DFT results

With HSE06+D3, we obtain for monoclinic SbSe2 (C2/m, #12) (+1% (001) biaxial strain) a theoretical smallest direct gap of 1.467 eV, a strain energy of 0.956 meV/atom and a mean in-plane stress (negative in compression) of 0.429 GPa.
Calculations on orthorhombic AgC6F5 (Cmcm, #63) (shear strain of +3.38% between the [001] and [100] directions) with HSE06+D3 yield a theoretical smallest direct gap of 4.687 eV, a harmonic average of the effective mass of holes over crystal directions of 1.025 mₑ, a strain energy of 0.206 meV/atom and a τ of 0.115 GPa.
With GW (G0W0 from r²SCAN), we obtain for rhombohedral MgBi2Te4 (R-3m, #166) a theoretical smallest direct gap of 1.235 eV.
With HISS, we obtain for rhombohedral Hg3Be2Se4Te (R3m, #160) a theoretical smallest direct gap of 0.175 eV.
Calculations on YTaN2O (Pmc21) (at 5 GPa) with r²SCAN yield a theoretical smallest direct gap of 3.006 eV. Experiment gives YTaN2O (alloy, Pnma) at ambient pressure a band gap of 2.1 eV (diffuse reflectance).
With HSE06, we obtain for monoclinic SrTa2P2O11 (Cm, #8) a theoretical smallest direct gap of 4.595 eV.
Calculations on rhombohedral MgZn3S4 (R3m, #160) with HSE06 yield a theoretical smallest direct gap of 3.462 eV. Measurements on Zn0.75Mg0.25S (alloy, P63mc) find a band gap of 3.95 eV (film, 300 K, optical transmission).
With HSE06+D3(BJ), we obtain for beta-V2O5 (P2_1/m, #11) (+2% (001) biaxial strain) a theoretical smallest direct gap of 3.119 eV. When unstrained V2O5 (Pmmn) is measured, the smallest direct gap is 2.3 eV (powder, diffuse reflectance).
Calculations on monoclinic C24H16S2 (P2_1/c, #14) (2 GPa) with DD-r²SCANH yield a theoretical smallest direct gap of 3.075 eV.
With GGA-PBEsol, we obtain for monoclinic LiAlSiGeO6 (P2, #3) ((010) plane strained biaxially by +1%, remaining dimensions unchanged) a theoretical smallest direct gap of 4.360 eV.
With r²SCAN+rVV10, we obtain for KLaZrSnO6 (I-4) (+1% biaxial strain in the (110) plane) a theoretical smallest direct gap of 4.337 eV.
With B1WC, we obtain for triclinic As4TeO7 (P-1, #2) a theoretical smallest direct gap of 2.603 eV.
With LDA, we obtain for rhombohedral Mg2Cd3Se3Te2 (R3m, #160) (-3% (10-10) biaxial strain) a theoretical smallest direct gap of 0.162 eV.
Calculations on Pb3SnTe4 (C2/m) with HSE06 yield a theoretical smallest direct gap of 0.905 eV.
Calculations on Bi3In3ZrTe8 (R-3m) with HSE06 yield a theoretical smallest direct gap of 0.611 eV.
With optB88-vdW, we obtain for Pb2HgS2Cl2 (C2/m) (+2% biaxial strain in the (001) plane) a theoretical smallest direct gap of 2.376 eV.
With r²SCANh, we obtain for C5H10N2Te2 (C2/c) a theoretical smallest direct gap of 2.276 eV.
Calculations on trigonal SiSn (P-3m1, #164) (-1% [11-20] uniaxial strain) with PBE0 (remark: doubtful) yield a theoretical smallest direct gap of 1.536 eV.
Calculations on an ultrathin sheet of SnZnSe2 (+2.4% equibiaxial in-plane strain) with GLLB-SC yield a theoretical smallest direct gap of 2.240 eV.
With B1WC, we obtain for trigonal SnCdSe2 (P3m1, #156) a theoretical smallest direct gap of 1.431 eV.
Calculations on triclinic C14H6Mn2O6 (P-1, #2) (6 GPa) with DD-r²SCANH yield a theoretical smallest direct gap of 5.185 eV.
Calculations on rhombohedral Cs4CdSc2Cl12 (R-3m, #166) (shear strain of +1.12% between the [11-20] and [1-100] directions) with HSE06 yield a theoretical smallest direct gap of 5.016 eV, a strain energy of 0.154 meV/atom and a τ of 0.125 GPa.
Calculations on tetragonal ScAl2Ga2N5 (I-4m2, #119) (-1% (001) biaxial strain) with HSE06 yield a theoretical smallest direct gap of 3.649 eV, a strain energy of 1.913 meV/atom and a mean in-plane stress (negative in compression) of -2.578 GPa.
With DD-PBE0, we obtain for trigonal Sr2NiPtO6 (P-3m1, #164) a theoretical smallest direct gap of 2.557 eV.